First-principles data

1. Mg2HgZn2Te5 (space group I-4m2): MN15 calculated band-gap energy 2.70 eV
2. Kr (space group Im-3m, #229), at 1.5 GPa: DFT (LDA) calculated band-gap energy 6.78 eV [experiment: Kr (Fm-3m) at ambient pressure: band gap = 11.59 eV]
3. CdZnTe2 (space group Pna21): mBJ calculated band-gap energy 2.05 eV
4. Ti6In2N (space group P4/mmm, #123): DFT (LDA) calculated band-gap energy 0.00 eV
5. VBSbO (space group P4/nmm, #129), on the lattice of VBAsO: MS2 calculated band-gap energy 0.00 eV
6. C14H14Cl2ZnN2O (space group P-1, #2): DD-PBE0 calculated band-gap energy 4.00 eV
7. Sr3CdO4 (space group Pm-3m, #221): HSE03 calculated band-gap energy 1.60 eV
8. V5C4N (space group R-3m): hybrid DFT (HSE06) calculated band-gap energy 0.00 eV
9. CaNaAuGeS4 (space group C2, #5), -3% biaxial strain in the (010) plane: hybrid DFT (HSE06) calculated band-gap energy 2.67 eV
10. La2Y4Au4ZnAgIn6 (space group Imm2, #44): hybrid DFT (HSE06) calculated band-gap energy 0.00 eV
11. C6Br8O4 (space group P-1), at 3 GPa: HSE06+D3 calculated band-gap energy 3.04 eV
12. Y2Co3RhB4C2 (space group C222, #21): hybrid DFT (HSE06) calculated band-gap energy 0.00 eV
13. Ag15P4S16Cl3 (space group I-43d, #220), +3% biaxial strain in the (110) plane, other dimensions held: r²SCANh calculated band-gap energy 2.28 eV
14. Sr3Zn2Sn2 (space group Immm), +3% biaxial strain in the (001) plane, other dimensions held: DFT (PBEsol) calculated band-gap energy 0.00 eV
15. BiAlF6 (space group R-3): TASK calculated band-gap energy 7.56 eV
16. TlNO2 (space group P3121, #152), +1.2% biaxial strain in the (0001) plane: RS-DDH calculated band-gap energy 3.90 eV